With MACE-MPA-0 (machine-learned potential), we obtain for wurtzite beryllium selenide (space group P63mc) ((0001) plane strained biaxially by +1.5%) a volume per atom of 18 Å3/atom.

With DFT-PBEsol, we obtain for InScN2 (space group P3m1) (remark: without LO-TO splitting) a highest optical phonon frequency at Γ of 561 cm^-1.

Calculations on rhombohedral magnesium cadmium tin oxide MgCdSn2O6 (space group R3) with DFT-PBE yield a bulk modulus of 132 GPa.

Calculations on Ti2TaCu3 (space group P3m1) with DFT (LDA) yield a unit cell dimension a of 2.694 Å, a c-axis lattice parameter of 13.20 Å, a D_calc of 9.354 g cm⁻³ and a mean nearest-neighbour (NN) spacing of 2.614 Å.

With DFT (LDA), we obtain for orthorhombic tungsten molybdenum oxide WMoO6 (space group Imma) (+2.4% uniaxial strain parallel to [001]) a unit cell dimension a of 7.425 Å, a lattice constant b of 7.426 Å, a c-axis lattice parameter of 8.006 Å, a D_calc of 5.654 g cm⁻³, a mean nearest-neighbour (NN) spacing of 1.807 Å and a minimum first-shell distance around W of 1.744 Å.

With CHGNet 0.3.0 (machine-learned potential), we obtain for tetragonal titanium vanadium oxide TiVO4 (space group I-4m2) (+1% uniaxial strain parallel to [001]) a volume per atom of 12 Å3/atom.

Calculations on hexagonal SbVSe4 (space group P-6m2) (non-spin-polarized) with SCAN yield a DOS near EF (about ±0.4 eV) of 0.650 states/eV per atom.

With DFT-PBE, we obtain for Pb2SnTiO6 (space group Pmm2) (remark: doubtful) a mh* (harmonic average over directions) of 0.694 m0.

Calculations on hexagonal copper(II) selenide ((0001) plane strained biaxially by -2.4%) with DFT (LDA) yield a (0001) out-of-plane strain of 1.165 %.

With SevenNet-0 (machine-learned potential), we obtain for tetragonal tungsten trioxide (space group P4/nmm) ((001) plane strained biaxially by -2%) a strain energy per atom of 16.73 meV/atom and a mean in-plane normal stress in the tension-positive convention of -9.163 GPa.

Calculations on tetragonal TaGeSi (space group I4mm) ((001) plane strained biaxially by +0.75%) with DFT-PBE yield a unit cell dimension a of 3.369 Å, a c-axis lattice parameter of 8.351 Å, a D_calc of 9.871 g cm⁻³, a mean nearest-neighbour (NN) spacing of 2.741 Å, a minimum first-shell distance around Ta of 2.734 Å and a largest Ta–ligand distance in the first coordination shell of 2.834 Å.

With PET-OMat-S (machine-learned potential), we obtain for HfTi2VO8 (space group P2) a lowest ω_opt(Γ) (< 0 if imaginary) of -398.5 cm^-1.

Calculations on ZrVW (space group Imma) (-0.5% biaxial strain in the (001) plane) with DFT-PBEsol yield a DOS near EF (about ±0.2 eV) of 1.105 states/eV per atom, a strain energy per atom of 0.581 meV/atom and a mean in-plane normal stress in the tension-positive convention of -1.097 GPa.

Calculations on MgCdZnTe3 (space group P3m1) with DFT-PBEsol yield a calculated band-gap energy of 1.0 eV.

Calculations on rhombohedral potassium lanthanum oxide KLaO2 (space group R-3m) with DFT-PBE yield a D_calc of 4.593 g cm⁻³, a mean nearest-neighbour (NN) spacing of 2.576 Å, a unit cell dimension a of 3.731 Å, a c-axis lattice parameter of 18.89 Å and a mean bond length between the La site and its 6 nearest neighbours of 2.466 Å. In the lab, it shows a density of 4.72 g/cm³ (α-NaFeO2 type, X-ray density) and a = 3.7, c = 18.71 Å (diffraction).

With DFT-HSE06, we obtain for rhombohedral barium titanate (space group R3m) a calculated smallest direct gap of 3.871 eV. Experiment gives BaTiO3 (P4mm) a smallest direct gap of 3.05 eV (298 K, optical absorption).

Calculations on C (space group Fd-3m) (+0.5% biaxial strain in the (001) plane) with DFT-PBE yield an ε(0) of 6. As measured, unstrained C (Fd-3m) has a static permittivity of 5.7 (roughly).

Calculations on PtCo3Si4 (space group Amm2) (+1% biaxial strain in the (010) plane) with DFT-PBEsol yield a magnetic moment per atom of 0.2 Bohr magnetons per atom.

Calculations on triclinic La3Y3TaNbO14 (space group P1) ((001) plane strained biaxially by +0.8%) with DFT-PBEsol yield a volume per atom of 14 Å3/atom.

With DFT (LDA), we obtain for tetragonal GeHf5N8 (space group I-4) (remark: doubtful: it includes the strain energy of another functional's geometry) an E_f of -1.5 eV atom⁻¹.

Calculations on monoclinic gallium aluminum nitride Ga3AlN4 (space group Cm) ((010) plane strained biaxially by -1%) with SevenNet-l3i5 (machine-learned potential) yield a volume per atom of 11 Å3/atom.

Calculations on cubic cobalt (space group Fm-3m) with DFT (LDA) (remark: doubtful) yield a bulk modulus of 271 GPa. In experiments on it, the bulk modulus is 187 GPa (fcc).

With SevenNet-l3i5 (machine-learned potential), we obtain for Al3NPAs (space group P3m1) an E_f of -0.5 eV atom⁻¹.

Calculations on cubic barium zinc tungstate (space group Fm-3m) with PET-MAD-S 1.6+D3(BJ) (machine-learned potential) yield a volume per atom of 13 Å3/atom. When it is measured, the volume is 13.37 Å³/atom (diffraction).